Calculated properties

Q: What does OFR2 give for SnHgAg2STe3 (space group Cm) (+0.8% biaxial strain in the (010) plane) (remark: doubtful: the gap is so narrow that the bands may be crossed or inverted)?
A: The computed smallest direct gap is 0.102 eV.

Task: estimate the DFT-PBEsol result for BiSnNa (space group P6_3mc).
Answer: computed band gap 0.00 eV

Task: estimate the rev-vdW-DF2 result for SnHf2Se4Te2 (space group C2/m).
Answer: volume 27.8 Å³/atom

Task: estimate the PBEsol+D3(BJ)-ATM result for GaAl3Pd2Sc3 (space group P-6).
Answer: density of states within about 0.2 eV of the Fermi level 0.570 states/eV per atom

Task: estimate the PET-OMat-S (machine-learned potential) result for MgPt5Al2 (space group I4/mmm).
Answer: bulk modulus 175 GPa

Q: What does PBEsol+DMFT give for RuHf15 (space group Pm-3m)?
A: The largest lasting moment of a d shell in the paramagnet is 0.086 μB, the largest instantaneous moment of a d shell is 1.478 μB and the mass enhancement of the quasiparticles is 1.002.

Q: What does rev-vdW-DF2 give for OsP6O12 (space group R-3)?
A: The volume is 13.9 Å³/atom.

Task: estimate the rVV10 result for ZrTaHf2S8 (space group P3m1).
Answer: bulk modulus 41 GPa

Task: estimate the DFT-PBEsol result for RuIr3Rh4Mn4Si4 (space group P-43m).
Answer: density of states within about 0.4 eV of the Fermi level 0.504 states/eV per atom, spin polarisation near the Fermi level 2.96 % and largest spin moment on one atom 3.573 μB

Task: estimate the DFT-r2SCAN result for FeMo2B2 (space group P4/mbm) (+2.4% biaxial strain in the (110) plane, other dimensions held).
Answer: density of states within about 0.2 eV of the Fermi level 0.486 states/eV per atom, spin polarisation near the Fermi level 14.75 %, largest spin moment on one atom 2.380 μB, energy relative to the unstrained cell 24.93 meV/atom and mean in-plane stress, positive in tension 15.05 GPa

Q: What does r2SCAN+D3(BJ) give for C6H8I4Hg2N2 (space group P-1) (at 8 GPa)?
A: The longest distance from C to its first shell of neighbours is 1.465 Å and the change in volume is -25.28 %.

Q: What does DFT-r2SCAN give for In2PbO4 (space group Fd-3m)?
A: The energy of formation is -1.65 eV/atom.

Task: estimate the MS-PBEl result for SnInAg (space group R3m).
Answer: energy of formation 0.05 eV/atom

Task: estimate the DFT-r2SCAN result for CoNbGe (space group Pnma).
Answer: density 8.928 g/cm³, mean distance to the nearest neighbour 2.440 Å, lattice constant a 6.312 Å, lattice constant b 3.727 Å, lattice constant c 7.099 Å and mean distance from the Nb site to its 13 nearest neighbours 2.850 Å

Q: What does MS1 give for AlGaInScSe6 (space group R3)?
A: The energy of formation is -0.83 eV/atom.

Q: What does PBEsol+DMFT give for Mn3NP (space group Cmcm)?
A: The largest lasting moment of a d shell in the paramagnet is 1.802 μB and the largest instantaneous moment of a d shell is 2.536 μB.

Task: estimate the DFT (LDA) result for Ti3WRu3Co (space group P4mm) (remark: doubtful).
Answer: lowest optical phonon at the zone centre (negative if imaginary) 70.89 cm⁻¹

Q: What does DFT-r2SCAN give for Sc3RhCo2 (space group I4/mmm) (I4/mmm order with 56% unlike pairs)?
A: The computed band gap is 0.00 eV.

Q: What does DFT-PBEsol give for ordered AlAs0.375Sb0.625 (space group R3m) (at 8 GPa)?
A: The volume is 24.1 Å³/atom.

Task: estimate the DFT (LDA) result for CuIrLa (space group Imma) (remark: doubtful: it includes the strain energy of another functional's geometry).
Answer: energy of formation -0.42 eV/atom

Q: What does rMS-RPBEl give for AgPd2 (space group I4/mmm)?
A: The volume is 15.5 Å³/atom.

Q: What does SOGGA give for In2AuTi3 (space group P4/mmm)?
A: The density of states within about 0.2 eV of the Fermi level is 0.926 states/eV per atom, the shear modulus (Hill average) is 63.32 GPa, the Young's modulus (Hill average) is 162.4 GPa, the elastic constant C11 is 190.0 GPa, the elastic constant C12 is 80.03 GPa and the elastic constant C13 is 100.9 GPa.

Task: estimate the DFT-PBEsol result for ordered Al2Se2Te0.5S0.5 (space group Pmm2) (+3% biaxial strain in the (100) plane).
Answer: volume 28.8 Å³/atom

Q: What does vdW-DF-C09 give for MnHfTe4 (space group P-3m1)?
A: The net moment is 0.50 μB/atom.

Task: estimate the DFT-PBEsol result for FeMnYSi2 (space group F222) (F222 order).
Answer: net moment 0.50 μB/atom

Task: estimate the DFT-HSE06 result for Rb4F3Br (space group Pmmm) (on the lattice of Cs4F3Br).
Answer: mean electron mass 0.50 m_e

Task: estimate the DFT-HSE06 result for CrV10 (space group C2/m) (remark: doubtful: it relaxed to a cell whose proportions differ from the given one's by over 8%).
Answer: computed band gap 0.00 eV

Q: What does DFT-HSE06 give for TlLaSeTe (space group P-6m2)?
A: The computed band gap is 1.89 eV.

Q: What does SevenNet-0 (machine-learned potential) give for BiAg2F8 (space group C2/m) (remark: doubtful: it includes the strain energy of another functional's geometry)?
A: The energy of formation is -1.50 eV/atom.

Task: estimate the DFT-HSE06 result for Ag3PS4 (space group Pmn2_1).
Answer: volume 21.9 Å³/atom
When it is measured, the volume is 21.32 Å³/atom (diffraction).

Q: What does DFT-HSE06 give for PdCr2Te6 (space group P-31m) (+0.5% uniaxial strain along [11-20])?
A: The largest spin moment on one atom is 3.161 μB.

Q: What does PET-OMAD-S (machine-learned potential) give for Cs2RbTl3I6 (space group C2/m)?
A: The energy of formation is -1.17 eV/atom.